Calculations on perovskite NaSbO3 (Pnma) with HSE06@PBE yield a computed energy band gap of 2.81 eV. When NaSbO3 (ilmenite, R-3) is measured, the band gap is 3.6 eV.

Calculations on Hg₂TeS (R3̄m) with vdW-DF-cx yield a DOS at the Fermi level of 0.543 states/eV per atom.

With PBE+U, we obtain for InNiF4 (Pbcn) a V/N of 14.4 Å^3/atom.

With hybrid DFT (HSE06), we obtain for a two-dimensional crystal of ZrSnS₂Se₂ (remark: doubtful: the step to a band edge, which was taken from another method's bands, may not hold here) an electron affinity (EA) of 6.09 eV.

Calculations on CoAl3 (P4/mmm) (+1.2% uniaxial strain along [100]) with RPBE yield a V/N of 14.6 Å^3/atom.

With SevenNet-0 (machine-learned potential), we obtain for Co₄InBi (P6̄m2) a lowest zone-center optical phonon frequency (negative if imaginary) of -48.95 cm⁻¹.

Calculations on ZrNiAl-type HfRuP with DFT-PBEsol yield a formation energy of -1.15 eV per atom.

Calculations on Fe₅CoSe₆ (P3̄m1) (uniaxial strain ε = +1.5% along [112̄0]) with DFT (r2SCAN) (remark: doubtful: the cells may be in different spin or electronic states, so their differences needn't come from the stated change) yield a density of states N(E) averaged over approximately EF ± 0.4 eV of 0.725 states/eV per atom, a spin polarization P close to the Fermi level of -18.86 % and a largest on-site spin moment of 2.893 μ_B.

Calculations on cubic LaAlO3 (Pm-3m) with DFT-PBE yield a computed Eg (direct) of 3.496 eV. Experiment gives LaAlO3 (R-3c) a band gap of 5.6 eV (single crystal, optical measurement).

Calculations on YLuScAlO₆ (R3) (in the unit cell of LuInScAlO₆) with r2SCAN0 yield a computed energy band gap of 7.45 eV.

With DFT (r2SCAN), we obtain for Mg₃Hg₃Zn₂S₈ (C2/m) a harmonic average of the effective mass of holes over crystal directions of 0.630 mₑ.

With DFT-PBEsol, we obtain for MgBe₄SSe₄ (Imm2) a mass per unit volume of 3.786 g/cm^3, a mean nearest-neighbour distance of 2.231 Å, an a of 3.660 Å, a b-axis length of 3.680 Å, a lattice constant c of 26.59 Å and a mean distance d_avg of the 4 nearest atoms from the Mg site of 2.466 Å.

Calculations on Sr₃Ru₂SnO₉ (P4/mmm) (-1% (110) biaxial strain) with DFT-PBE yield an a of 4.014 Å, a lattice constant c of 11.95 Å, a mass per unit volume of 6.274 g/cm^3, a mean nearest-neighbour distance of 2.146 Å, a smallest first-neighbour distance of ruthenium of 1.940 Å and a longest Ru bond length in the first coordination shell of 2.007 Å.

Calculations on Cd₄Mn₂Se₃Te₃ (Pm) (-1.2% (001) biaxial strain) with DFT-PBE yield a total magnetic moment per atom of 0.83 μB/atom.

Calculations on Ga₆AlN₇ (C2/m) (-0.5% (100) biaxial strain) with SevenNet-l3i5 (machine-learned potential) yield a strain energy of 0.338 meV atom⁻¹ and a mean in-plane stress σ∥ (positive = tensile) of -1.172 GPa.

Calculations on a two-dimensional crystal of SnPtTe₄ with hybrid DFT (HSE06) yield an electron affinity (EA) of 4.84 eV.

With PET-OMat-S (machine-learned potential), we obtain for TiV₂NbSi₈ (Pmm2) (-1% (001) biaxial strain) a V/N of 13.7 Å^3/atom.

With LDA+U, we obtain for CaCr2O4 (Fd-3m) (spins alternating (001) planes) a computed energy band gap of 2.77 eV.

Calculations on In₃NP₂ (P3m1) with PET-OMat-S (machine-learned potential) yield a lowest zone-center optical phonon frequency (negative if imaginary) of 45.49 cm⁻¹.

With vdW-DF-C09, we obtain for Hf₃Zr₂CN₄ (Immm) (remark: doubtful: it includes the strain energy of another functional's geometry) a formation energy of -2.06 eV per atom.

With PBE+U, we obtain for KMnGeO₄ (P2₁) a V/N of 16.6 Å^3/atom.

Calculations on VN (vanadium nitride) (Fm3̄m) with LAK yield a V/N of 8.9 Å^3/atom. Measurements on VN (Fm-3m) find a volume of 8.82 Å³/atom (293 K, diffraction).

With rSCAN, we obtain for nitratine (sodium nitrate) (R3̄c) ((0001) in-plane biaxial strain of +1.5%, no out-of-plane cell relaxation) a computed energy band gap of 3.53 eV.

With rSCAN, we obtain for VWN2 (P4/mmm) a density of states N(E) averaged over approximately EF ± 0.2 eV of 0.608 states/eV per atom, an avg. Fermi velocity vF of 3.901 10⁵ m/s, a spin polarization P close to the Fermi level of 9.92 % and a largest on-site spin moment of 1.835 μ_B.

Calculations on IrCo₄Ni₂ (Cm) (under +3.6% shear between [100] and [010]) with PET-OMat-S (machine-learned potential) yield a strain energy of 3.610 meV atom⁻¹ and a shear stress τ of 2.792 GPa.

With PET-OMat-S (machine-learned potential), we obtain for BaTiAu4Al4 (P4mm) a GH of 7.01 GPa, a VRH Young's modulus of 20.39 GPa, a C11 of 107.3 GPa, a C12 of 54.57 GPa, a C13 of 66.95 GPa and a C33 of 88.55 GPa.

Calculations on wurtzite boron nitride (-1.5% (0001) biaxial strain) with DFT-PBEsol yield a strain energy of 9.786 meV atom⁻¹ and a mean in-plane stress σ∥ (positive = tensile) of -17.44 GPa.

Calculations on Cr3Si-type triniobium aluminide (-0.5% (110) biaxial strain) with DFT (r2SCAN) yield a mass per unit volume of 7.304 g/cm^3, a mean nearest-neighbour distance of 2.654 Å, a smallest first-neighbour distance of niobium of 2.577 Å, a longest Nb bond length in the first coordination shell of 3.239 Å and an ε⊥ (normal to the (110) plane) of 1.019 %. As measured, unstrained Nb3Al (Pm-3n) has a density of 7.29 g/cm³.

Calculations on HfTaC₂ (P4/mmm) with DFT-PBEsol yield a mass per unit volume of 13.77 g/cm^3, a mean nearest-neighbour distance of 2.254 Å, an a of 3.203 Å, a lattice constant c of 4.508 Å and a mean distance d_avg of the 6 nearest atoms from the Hf site of 2.261 Å. In the lab, Ta0.5Hf0.5C (alloy, rock salt, Fm-3m) shows a density of 13.6 g/cm³ (X-ray diffraction).

With DFT-PBE, we obtain for InGaTe3 (Cm) (remark: doubtful: the gap is so narrow that the bands may be inverted) a harmonic average of the effective mass of holes over crystal directions of 0.424 mₑ.

With DFT-PBEsol, we obtain for ZnGeN₂ (zinc germanium nitride) (R3m) a V/N of 11.5 Å^3/atom. Measurements on ZnGeN2 (Pna21) find a volume of 11.40 Å³/atom (diffraction).

Calculations on NiCu₂ (I4/mmm) (+0.8% (001) biaxial strain) with DFT-PBE yield an avg. Fermi velocity vF of 4.425 10⁵ m/s, a strain energy of 0.569 meV atom⁻¹ and a mean in-plane stress σ∥ (positive = tensile) of 0.937 GPa.